Calculated properties

Ba2FeF6 (space group I4/mmm, No. 139), spin-polarized, FM by r²SCAN → net magnetic moment μ 0.44 Bohr magnetons per atom
SnMoSe3Te (space group Pm, No. 6) by r²SCAN+rVV10 → average DOS within approximately ±0.2 eV of the Fermi level 0.524 states/eV per atom
La3YIn4 (space group P4/mmm, No. 123) by MACE-MPA-0 (machine-learned potential) → C44 31.17 GPa, ν_VRH 0.355, polycrystalline longitudinal sound velocity 3.239 km s⁻¹, speed of sound (shear waves, polycrystal) 1.537 km s⁻¹, elastic Debye temperature θD 165.8 K
K2TlInSb2 (space group Cm, No. 8) by PBEsol → enthalpy of formation -0.29 eV per atom
Pd6IrPt (space group P4/mmm) by HSE06 (remark: doubtful: it includes the strain energy of another functional's geometry) → enthalpy of formation 0.05 eV per atom
Cd7STe6 (space group R3m, No. 160), biaxially strained by -0.5% in the (0001) plane by PBEsol → E(ε) − E(0) 0.493 meV atom⁻¹, avg. in-plane stress (+ = tension) -0.373 GPa
MgCu3S2TeSe (space group Pm, No. 6) by r²SCAN → D_calc 4.784 g cm⁻³, mean nearest-neighbour distance 2.315 Å, lattice parameter along the a axis 6.474 Å, lattice constant b 3.789 Å, length of lattice vector c 6.872 Å, ∠(a, c) of the conventional cell 91.16 degrees
MnFeNi6 (space group P4/mmm, No. 123) by MEAM (force field) (remark: without LO-TO splitting) → ω_max(Γ) 313 cm⁻¹
C2H6Cl5SeTa (space group Cmc21, No. 36), biaxially strained by -1% in the (001) plane by rVV10 → hole effective mass mh* harmonically averaged over directions 3.272 m0, E(ε) − E(0) 0.263 meV atom⁻¹, avg. in-plane stress (+ = tension) -0.248 GPa
Y3BiO6 (space group R-3, No. 148) by r²SCAN → polycrystalline shear modulus in the Voigt-Reuss-Hill approximation 56.12 GPa, Young's modulus E in the Hill approximation 148.7 GPa, C11 219.0 GPa, C12 88.18 GPa, C13 114.5 GPa
MnCo (space group Pm-3m, No. 221), +4.5% [001] uniaxial strain by PBEsol → net magnetic moment μ 2.00 Bohr magnetons per atom
B7P3As2Sb2 (space group R3m, No. 160) by PET-MAD-S 1.6 (machine-learned potential) → K0 137 GPa
Pd4Cu2InGa (space group I4/mmm) by PET-OMat-S (machine-learned potential) → polycrystalline shear modulus in the Voigt-Reuss-Hill approximation 51.82 GPa, Young's modulus E in the Hill approximation 138.5 GPa, C11 216.8 GPa, C12 84.51 GPa, C13 122.2 GPa, C33 175.8 GPa
MgCu2SiS4 (space group I-42m, No. 121) by HSE06 → computed lowest direct bandgap 3.000 eV, hole effective mass mh* harmonically averaged over directions 0.689 m0; vs experiment: MgCu2SiS4 (Pmn21): band gap = 3.2 eV (powder, UV/Vis/NIR diffuse reflectance)
AuCuBi2O2Se2 (space group P-4m2, No. 115) by PBEsol → enthalpy of formation -0.63 eV per atom
BaAs2O6 (space group C2/c, No. 15) by rSCAN → computed electronic band gap 3.67 eV
antiperovskite Sc3InN (space group Pm-3m), at 6 GPa by r²SCAN → average DOS within approximately ±0.2 eV of the Fermi level 0.450 states/eV per atom
AuCl3 (gold(III) chloride) (space group P21/c, No. 14) by LDA → computed electronic band gap 1.06 eV
TiNiSi2 (space group Cmcm, No. 63) by PBEsol → lowest optical-branch frequency at the BZ center (negative for an imaginary mode) 117.0 cm⁻¹
Li2PtH6 (lithium hexahydridoplatinate(IV)) (space group Fm-3m, No. 225) by SevenNet-0+D3(BJ) (machine-learned potential) → enthalpy of formation -0.42 eV per atom
HfSSe, atomically thin sheet by r²SCAN (remark: doubtful) → valence band maximum below the vacuum level 6.12 eV
PbSnMgTe3 (space group Imm2, No. 44), biaxially strained by +2% in the (100) plane by MACE-MPA-0 (machine-learned potential) → V/N 32.6 Å^3/atom
FeCo4Ga3 (space group R-3m, No. 166) by MACE-MPA-0 (machine-learned potential) → C44 76.16 GPa, ν_VRH 0.302, polycrystalline longitudinal sound velocity 5.895 km s⁻¹, speed of sound (shear waves, polycrystal) 3.142 km s⁻¹, elastic Debye temperature θD 457.6 K
W3Hf2Ta3C8 (space group P2/m, No. 10), keeping the Cr3Hf2Ta3C8 lattice by HSE06 → average DOS within approximately ±0.4 eV of the Fermi level 0.225 states/eV per atom
In4B3P7 (space group Imm2, No. 44) by HSE06 → computed electronic band gap 1.11 eV
α-PbO2-type germania by r²SCANh → computed electronic band gap 3.83 eV; vs experiment: GeO2 (amorphous): optical gap = 5.6 eV (absorption edge, fused glass)
Ta3Ti3In2 (space group I4mm, No. 107) by MACE-MPA-0 (machine-learned potential) → polycrystalline shear modulus in the Voigt-Reuss-Hill approximation 44.95 GPa, Young's modulus E in the Hill approximation 121.2 GPa, C11 205.8 GPa, C12 89.17 GPa, C13 101.0 GPa, C33 199.8 GPa
Cu9Cd2Ge (space group P4/mmm, No. 123) by r²SCAN → V/N 13.1 Å^3/atom
MgHfPb2O6 (space group F-43m) by MACE-MPA-0 (machine-learned potential) → enthalpy of formation -1.85 eV per atom
ferroelectric orthorhombic zirconium dioxide, under +1.5% shear between [010] and [100] by HSE06 → mean nearest-neighbour distance 2.065 Å, smallest first-neighbour distance of zirconium 2.032 Å, maximum first-shell Zr–neighbour separation r_max 2.277 Å
NiCo3Ge3Si (space group R3, No. 146), biaxially strained by -1.6% in the (10-10) plane by HSE06 → average DOS within approximately ±0.2 eV of the Fermi level 0.274 states/eV per atom, E(ε) − E(0) 6.754 meV atom⁻¹, avg. in-plane stress (+ = tension) -5.979 GPa
BaVBr6 (space group R-3, No. 148) by LDA+U → maximum local spin moment 1.177 μB